Computed values

formula	space group	method	result	measured
Li₄ScTaN₄	P2/m	r2SCAN, averaged at 300 K	mean hole effective mass mh* 0.63 m0	-
NaPb₄CuTe₅	I-4	r2SCAN, averaged at 300 K	mean hole effective mass mh* 0.456 m0	-
HfGeTe4	Cmc21	r2SCAN+D4, averaged at 300 K	mean hole effective mass mh* 0.47 m0	-
Hf₂N₂S	P-3m1	a calculation of effective masses (r2SCAN on HSE06's structure, without spin-orbit coupling)	mean hole effective mass mh* 0.48 m0; electron density-of-states effective mass 0.74 m0; minimum directional electron effective mass 0.37 m0; largest principal value of the conduction-band effective mass tensor 0.78 m0; vertical energy gap from the conduction band edge to the next band up 2.20 eV; density of states effective mass of holes mdh 0.47 m0	-
NbTe₄Br	C2/c	r2SCAN+D4, averaged at 300 K	mean hole effective mass mh* 0.75 m0	-
LaFeO₄	I4₁/amd	r2SCAN+U, averaged at 300 K	mean hole effective mass mh* 1.32 m0	-
Sr₂PbSe₃	P4/mmm	r2SCAN+rVV10, averaged at 300 K	mean hole effective mass mh* 0.21 m0	-
2H-MoSe₂	-	r2SCAN, averaged at 300 K	mean hole effective mass mh* 1.05 m0	MoSe2 (P63/mmc): hole mass 0.6 m_e (monolayer, 80 K, micro-ARPES)
TlYS2	R-3m	r2SCAN+rVV10, averaged at 300 K	mean hole effective mass mh* 0.36 m0	-
BaMg₂Sb₂	P-3m1	r2SCAN+rVV10, averaged at 300 K	mean hole effective mass mh* 0.48 m0	-
TlBO₃	R-3c	a calculation of effective masses (r2SCAN on HSE06's structure, without spin-orbit coupling)	mean hole effective mass mh* 1.48 m0; electron density-of-states effective mass 0.37 m0; minimum directional electron effective mass 0.30 m0; largest principal value of the conduction-band effective mass tensor 0.61 m0; vertical energy gap from the conduction band edge to the next band up 3.46 eV; density of states effective mass of holes mdh 4.16 m0	-
PtO₂	R-3m	r2SCAN+rVV10, averaged at 300 K	mean hole effective mass mh* 3.188 m0	-
LuOI	P4/nmm	r2SCAN, averaged at 300 K	mean hole effective mass mh* 0.66 m0	-
MgTiN₂	Pmmn	a calculation of effective masses (r2SCAN on HSE06's structure, without spin-orbit coupling)	mean hole effective mass mh* 0.59 m0; electron density-of-states effective mass 1.40 m0; minimum directional electron effective mass 0.27 m0; vertical energy gap from the conduction band edge to the next band up 0.36 eV; hole density-of-states effective mass (r2SCAN) 1.21 m0; hole effective mass in the lightest direction 0.36 m0	-
Li₂CN₂	I4/mmm	a calculation of effective masses (r2SCAN on HSE06's structure, without spin-orbit coupling)	mean hole effective mass mh* 1.32 m0; electron density-of-states effective mass 0.90 m0; minimum directional electron effective mass 0.55 m0; largest principal value of the conduction-band effective mass tensor 2.62 m0; vertical energy gap from the conduction band edge to the next band up 1.88 eV; density of states effective mass of holes mdh 2.83 m0	-
TlInCl₂	Pmma	r2SCAN+rVV10, averaged at 300 K	mean hole effective mass mh* 0.36 m0	-
GeH	P63/mmc	r2SCAN, averaged at 300 K	mean hole effective mass mh* 0.43 m0	-
Th2PON	P3m1	a calculation of effective masses (r2SCAN on HSE06's structure, without spin-orbit coupling)	mean hole effective mass mh* 1.29 m0; electron density-of-states effective mass 1.09 m0; minimum directional electron effective mass 1.13 m0; largest principal value of the conduction-band effective mass tensor 1.26 m0; vertical energy gap from the conduction band edge to the next band up 1.47 eV; hole density-of-states effective mass (r2SCAN) 2.89 m0	-
PbPo(BO3)2	R-3	r2SCAN, averaged at 300 K	mean hole effective mass mh* 0.87 m0	-
Tl₂TeO₆	P321	r2SCAN+rVV10, averaged at 300 K	mean hole effective mass mh* 2.86 m0	-
Ag₃Hg₂Ga₃Se₈	P2	r2SCAN+rVV10, averaged at 300 K	mean hole effective mass mh* 1.24 m0	-
AgHgGaSe₃	C222₁	r2SCAN+rVV10, averaged at 300 K	mean hole effective mass mh* 1.35 m0	-
ThGeTe4	Cmc21	a calculation of effective masses (r2SCAN on HSE06+D3's structure, without spin-orbit coupling)	mean hole effective mass mh* 1.16 m0; electron density-of-states effective mass 0.35 m0; minimum directional electron effective mass 0.29 m0; largest principal value of the conduction-band effective mass tensor 0.51 m0; vertical energy gap from the conduction band edge to the next band up 0.19 eV; density of states effective mass of holes mdh 1.66 m0	-
LiCaN	Pnma	a calculation of effective masses (r2SCAN on HSE06's structure, without spin-orbit coupling)	mean hole effective mass mh* 2.77 m0; electron density-of-states effective mass 0.33 m0; minimum directional electron effective mass 0.30 m0; largest principal value of the conduction-band effective mass tensor 0.37 m0; vertical energy gap from the conduction band edge to the next band up 0.76 eV; density of states effective mass of holes mdh 3.91 m0	-